DFT results

CuIPZn in Pmm2, at a pressure of 1 GPa
functional: vdW-DF-C09
mean atomic volume: 23.1 Å³ per atom

GeIn2MgO6 in P-6m2
functional: LDA
mean atomic volume: 11.5 Å³ per atom

HgBa2CoO4 in P4/mmm
functional: PBEsol
mean atomic volume: 17.4 Å³ per atom

indium aluminum arsenide In5AlAs6 in Cm
functional: PET-OMat-S (machine-learned potential)
mean atomic volume: 28.5 Å³ per atom

cubic GaN
functional: PBE+D3(BJ)
mean atomic volume: 11.5 Å³ per atom
observed: GaN (P63mc): volume = 11.52 Å³/atom (diffraction)

intermetallic AuCu3Sn4 in Pmma, ε_biax = +1% in the (001) plane
functional: r2SCAN
mean atomic volume: 20.1 Å³ per atom

GeN4Si2 in P2_1/m, +2% uniaxial strain parallel to [010]
functional: PET-OMAD-S+D3(BJ) (machine-learned potential)
mean atomic volume: 11.1 Å³ per atom

yttrium scandium nitride YSc2N3 in C2/m, ε_biax = +1% in the (100) plane
functional: PET-OMat-S+D3(BJ) (machine-learned potential)
mean atomic volume: 12.5 Å³ per atom

intermetallic TiMoAl4 in Amm2
functional: PBE
mean atomic volume: 15.5 Å³ per atom

rubidium nickel chloride RbNiCl3 in P6_3/mmc
functional: PBE
mean atomic volume: 26.1 Å³ per atom
observed: volume = 24.74 Å³/atom (diffraction)

gadolinium tantalum oxide GdTaO4 in P2/c
functional: PBE+U
mean atomic volume: 13.0 Å³ per atom
observed: volume = 12.61 Å³/atom (diffraction)

manganese germanide Mn3Ge in Pm-3m
functional: PBEsol
mean atomic volume: 11.7 Å³ per atom

CdHfNSb in P3m1
functional: PBE
mean atomic volume: 25.2 Å³ per atom

WGeSi in Cm, +1.6% uniaxial strain along [001]
functional: PBEsol
mean atomic volume: 14.3 Å³ per atom

Cr3Ni9Ga4 in Pm-3m
functional: PBE
mean atomic volume: 12.0 Å³ per atom

barium cobalt oxide BaCoO2 in P3_121
functional: MACE-MPA-0 (machine-learned potential)
mean atomic volume: 17.4 Å³ per atom
observed: volume = 16.62 Å³/atom (diffraction)

cristobalite-type AsBO4, ε_biax = -3% in the (001) plane
functional: optB86b-vdW
mean atomic volume: 11.1 Å³ per atom
observed: unstrained AsBO4 (I-4): volume = 11.26 Å³/atom (diffraction)

manganese iron vanadium oxide Mn2FeVO6 in P4/mmm
functional: PBEsol
mean atomic volume: 10.2 Å³ per atom

Na2Ba2H3F3 in P-4m2, at 6 GPa
functional: PET-OMat-S (machine-learned potential)
mean atomic volume: 14.0 Å³ per atom

iron germanide FeGe2 in Fmmm
functional: CHGNet 0.3.0 (machine-learned potential)
mean atomic volume: 14.4 Å³ per atom

cadmium mercury oxide CdHgO2 in P4/mmm, ε_biax = +1.5% in the (001) plane
functional: PET-OMat-S (machine-learned potential)
mean atomic volume: 14.5 Å³ per atom
observed: unstrained CdHgO2 (C2/m): volume = 15.04 Å³/atom (diffraction)

calcium iron vanadium oxide CaFe3V4O12 in C2/m
functional: PBE+U
mean atomic volume: 10.5 Å³ per atom

intermetallic Li2InSn in Fm-3m
functional: AM05
mean atomic volume: 19.2 Å³ per atom

copper zinc indium antimonide CuZnInSb2 in Pmmm
functional: PBE
mean atomic volume: 23.7 Å³ per atom